DFT results

SrNiSn3 (#107)
functional: OFR2
remark: doubtful: it includes the strain energy of another functional's geometry
formation energy: -0.5 eV/atom

anticotunnite lithium oxide, Re dopant on a Li site (3-fold site), 3.12% Re
functional: MN15
remark: doubtful
computed widest gap near the Fermi level: 4.905 eV
lab value: undoped Li2O (Fm-3m): band gap 8.0 eV